Compound  Space group  Case  Method  Result  experimental value
Au  Fm$\bar{3}$m  -  revPBE  incompressibility 126 GPa  bulk modulus = 173.2 GPa (fcc, 293 K)
RhMn$_{3}$N  Pm$\bar{3}$m  at 3 GPa  PET-OMat-S (machine-learned potential)  min. optical phonon freq. at Γ (imag. as negative) 118.3 cm-1  -
ordered W$_{0.5}$Mo$_{0.5}$O$_{2}$  -  freestanding sheet  DFT (PBEsol)  electron affinity χ 5.51 eV  -
InSe  -  freestanding sheet, -1.6% uniaxial strain in its plane, at right angles to a shortest lattice vector  DFT (PBEsol)  strain energy per atom 1.517 meV/atom; σ$_{2D}$ (uniaxial, tensile positive) -0.830 N/m  -
CdSnO$_{2}$  P4mm  on the lattice of SnZnO2  PBEsol+D3  directionally averaged hole effective mass (harmonic mean) 0.803 m0  -
TiSiC$_{2}$  Cm  at 4 GPa  DFT (PBE)  unit-cell parameter a 36.59 Å; b lattice parameter 3.187 Å; unit-cell edge length c 5.568 Å; D$_{calc}$ 3.583 g/cm^3; mean distance to the closest neighbouring atom 1.918 Å; shortest Ti–neighbor distance in the first coordination shell 1.969 Å  -
SnHfTe₄  #82  +1.2% biaxial strain in the (001) plane  DFT (PBE)  electron effective mass m* 0.62 m0  -
Sc2InGaO6  P-3m1  +0.8% biaxial strain in the (0001) plane  PW91  electron effective mass m* 0.29 m0  -
Ruddlesden-Popper Ba2SnO4  I4/mmm  -  DFT (PBE)  cell volume per atom 17.0 Å³/atom  volume = 16.17 Å³/atom (diffraction)
AuK$_{2}$As  Cmcm  -2% biaxial strain in the (001) plane  DFT (PBE)  electron effective mass m* 0.30 m0  -
IrRu  P$\bar{6}$m2  -3% biaxial strain in the (0001) plane, other dimensions held  DFT (PBEsol)  mean distance to the closest neighbouring atom 2.627 Å; shortest Ru–neighbor distance in the first coordination shell 2.627 Å; distance from ruthenium to the furthest atom in its first coordination sphere 2.634 Å  -
SbFeO$_{3}$  R3c  -  DFT (PBEsol)  magnetic moment 0.00 μB per atom  -